## BaLaAuTe$_3$ (space group Cmcm, No. 63)
MACE-MPA-0 (machine-learned potential) results
lowest optical phonon at the zone centre (negative if imaginary): 17.58 cm⁻¹

## LiZrNO (space group P$\bar{6}$m2, No. 187)
DFT-HSE06 results
computed smallest direct gap: 2.728 eV

## In$_5$P$_2$As$_2$Sb (space group Cm, No. 8), -0.8% uniaxial strain along [100]
DFT-r2SCAN results
longest distance from P to its first shell of neighbours: 2.594 Å
mean transverse strain: 0.191 %

## chalcopyrite CdSiAs2 (space group I-42d), +2% biaxial strain in the (100) plane
DFT-r2SCAN results
remark: without LO-TO splitting
highest zone-center phonon frequency: 375 cm-1

## ScIr$_2$Ga$_2$ (space group I4/mmm, No. 139)
DFT-HSE06 results
bulk modulus: 158 GPa

## SrGa$_4$O$_7$ (space group C2/c, No. 15), +1.6% uniaxial strain along [001], other dimensions held
DFT-PBEsol results
energy relative to the unstrained cell: 1.954 meV/atom
uniaxial stress, positive in tension: 2.744 GPa

## CuZnGaSe$_3$ (space group Cm, No. 8)
DFT-PBEsol results
remark: without LO-TO splitting
highest zone-center phonon frequency: 259 cm-1

## ordered Sr$_{0.25}$Ca$_{0.75}$O$_2$ (space group P2, No. 3)
DFT-PBEsol results
mean electron effective mass: 1.22 m_e

## YTiC (space group P4/nmm, No. 129)
DFT-r2SCAN results
lowest optical phonon at the zone centre (negative if imaginary): 124.6 cm⁻¹

## TaNiGe (space group P6$_3$mc, No. 186)
PET-OMat-S (machine-learned potential) results
bulk modulus: 177 GPa

## ZrCoNiZn (space group F$\bar{4}$3m, No. 216), +0.5% uniaxial strain along [111]
MS-B86bl results
volume: 13.7 Å³/atom

## BeZnPb$_2$P$_2$As$_2$ (space group P1, No. 1)
AM05 results
remark: doubtful: it includes the strain energy of another functional's geometry
formation energy: 0.02 eV/atom

## Y$_2$CuNi (space group P4/mmm, No. 123)
DFT-PBEsol results
elastic constant C33: 129.0 GPa
elastic constant C44: 34.30 GPa
Drude plasma energy (mean over directions): 5.479 eV
Drude plasma energy (in the basal plane): 5.536 eV
Drude plasma energy (along c): 5.362 eV
resistivity times mean free path, ρλ (mean over directions): 8.882 10⁻¹⁶ Ω m²

## BaInN (space group P4/nmm)
DFT-r2SCAN results
formation energy: -0.51 eV/atom

## SrCaSn$_3$O$_8$ (space group Cm, No. 8)
DFT-HSE06 results
computed smallest direct gap: 4.529 eV

## L12 Ni$_3$Sn
OFR2 results
volume: 12.4 Å³/atom
experiment: volume = 13.03 Å³/atom (diffraction)